Simulation summary

Calculations on Cu2SrBaO4 (Amm2) (uniaxial [100] strain of -0.8%) with PBE yield a density of states within about 0.2 eV of the Fermi level of 0.182 states/eV per atom, an energy relative to the unstrained cell of 0.628 meV/atom and a uniaxial stress, positive in tension of -1.102 GPa.
Calculations on NbNaO2 (R-3m) with PW91 yield a volume of 11.3 Å³ per atom. In the lab, NbNaO2 (P63/mmc) shows a volume of 11.01 Å³/atom (diffraction).
Calculations on Sn7Ir2Fe (Fmm2) with PBE yield a lattice constant a of 9.477 Å, a lattice constant b of 13.30 Å and a lattice constant c of 13.30 Å.
With PBEsol, we obtain for GaAlCu2O4 (P-3m1) an energy of formation of -1.77 eV per atom.